DFT results

## barium titanium tin oxide (Ba2TiSnO6) (P4/mmm), -0.8% biaxial strain in the (100) plane
r2SCAN meta-GGA results
remark: doubtful
hole mass (harmonic mean over directions): 1.214 m_e

## cubic LiI
r2SCAN meta-GGA results
volume: 27.4 Å³/atom
measured: volume = 27.00 Å³/atom (diffraction)

## tantalum oxide (Ta2O5) (Pmmn), -1% biaxial strain in the (100) plane
DFT (PBEsol) results
longest distance from Ta to its first shell of neighbours: 2.179 Å
strain normal to the (100) plane: 0.708 %

## intermetallic Zr4CoAu (I422), +3.6% shear strain between [100] and [001]
PW91 results
density of states within about 0.2 eV of the Fermi level: 1.291 states/eV per atom

## Cs2FCl (R-3m), +2.4% biaxial strain in the (0001) plane, other dimensions held
HSE06@PBE results
calculated smallest direct gap: 6.234 eV

## GaCN2 (P6_3/mmc)
PET-OMat-S (machine-learned potential) results
volume: 11.9 Å³/atom

## beta-Si3N4, +1.2% uniaxial strain along [1-100]
GFN1-xTB (tight binding) results
hole mass (harmonic mean over directions): 1.720 m_e
energy relative to the unstrained cell: 1.181 meV/atom
uniaxial stress, positive in tension: 2.811 GPa

## lithium fluoride (LiF), +0.5% biaxial strain in the (001) plane
RPBE+D3 results
remark: without LO-TO splitting
highest zone-center phonon frequency: 263 cm-1
measured: unstrained LiF (Fm-3m): highest zone-centre phonon = 305.2 cm⁻¹

## Sr2ZnWO6 (Fm-3m)
DFT (PBEsol) results
mean electron effective mass: 1.60 m_e

## Sn3S2Se4, sheet, +1.6% biaxial strain in its plane
r2SCAN meta-GGA results
hole mass (harmonic mean over directions): 0.427 m_e
energy relative to the unstrained cell: 5.553 meV/atom
mean in-plane stress, positive in tension: 1.342 N/m

## Bi2OSeTe (R3m)
r2SCAN+rVV10 results
remark: doubtful: it includes the strain energy of another functional's geometry
formation energy: -0.54 eV/atom

## gallium phosphide (GaP) (P6_3mc), on the lattice of GaAs
DFT-LDA results
remark: without LO-TO splitting
highest zone-center phonon frequency: 323 cm-1
measured: unstrained GaP (F-43m): highest zone-centre phonon = 364.2 cm⁻¹ (far-infrared ellipsometry)

## InGa2As3 (Pm), Pm order with 50% unlike pairs
PBE0 results
calculated band gap: 1.49 eV

## TaSi3C2Ge2 (P3m1)
rev-vdW-DF2 results
density of states within about 0.2 eV of the Fermi level: 0.410 states/eV per atom

## intermetallic Ag2NiSn (P4/nmm)
DFT (PBEsol) results
volume: 16.1 Å³/atom

## intermetallic OsGa3 (P4_2/mnm)
MACE-MPA-0 (machine-learned potential) results
volume: 18.2 Å³/atom

## alpha-Sn
DFT (PBE) results
volume: 36.8 Å³/atom
measured: volume = 34.19 Å³/atom (diffraction)

## ordered Sr0.5Ca0.5SnO3 (Imm2)
PBE+U results
volume: 13.7 Å³/atom

## zinc blende VN
r2SCAN meta-GGA results
density: 5.025 g/cm³
mean distance to the nearest neighbour: 1.910 Å
lattice constant a: 4.411 Å
shortest distance from V to another atom: 1.910 Å
measured: VN (Fm-3m): density = 6.13 g/cm³ (298 K)

## potassium mercury bismuth antimonide (K2Hg2BiSb) (P-6m2)
MACE-MPA-0+D3(BJ) (machine-learned potential) results
remark: doubtful: it relaxed to a cell whose proportions differ from the given one's by over 8%
bulk modulus: 25 GPa

## zinc cobalt bromide (Zn3CoBr8), two-dimensional structure
DFT (PBEsol) results
largest spin moment on one atom: 2.411 μB

## ordered W0.5Mo0.5O3 (P4/mmm)
PET-OMat-S (machine-learned potential) results
elastic constant C44: 76.36 GPa

## Sr2Sn2As3Cl3 (Cm), -0.75% biaxial strain in the (100) plane
rev-vdW-DF2 results
lattice constant a: 15.72 Å
lattice constant b: 4.244 Å
lattice constant c: 8.930 Å
density: 4.499 g/cm³
mean distance to the nearest neighbour: 2.826 Å
shortest distance from Sr to its first shell of neighbours: 2.831 Å

## CuCl2, sheet
DFT (PBEsol) results
remark: doubtful
work function: 6.42 eV

## lithium indium cobalt oxide (LiInCo2O4) (C2/m)
DFT (PBEsol) results
formation energy: -1.20 eV/atom

## molybdenum carbide (MoC2) (I4/mmm)
MACE-MPA-0 (machine-learned potential) results
lowest optical phonon at the zone centre (negative if imaginary): -130.5 cm⁻¹

## silver bismuth oxide (AgBiO2) (R-3m)
r2SCAN meta-GGA results
formation energy: -0.65 eV/atom

## barium lanthanum silver sulfide (Ba2LaAg5S6) (C2/m)
DFT (PBEsol) results
mean electron effective mass: 0.54 m_e

## lithium tantalum oxide (Li5TaO5) (C2/m), -1.6% uniaxial strain along [100]
PET-MAD-S 1.6 (machine-learned potential) results
volume: 9.6 Å³/atom

## intermetallic PtNi3Cu2Al4 (P3m1)
PET-OMat-S (machine-learned potential) results
bulk modulus: 138 GPa

## ordered Ni3Ge0.5Si0.5 (P4/mmm), -3% biaxial strain in the (001) plane
DFT (PBE) results
remark: doubtful
density of states within about 0.2 eV of the Fermi level: 0.449 states/eV per atom

## magnesium tin oxide (MgSn5O6) (Cm), +0.8% uniaxial strain along [010]
DFT (PBE) results
volume: 18.9 Å³/atom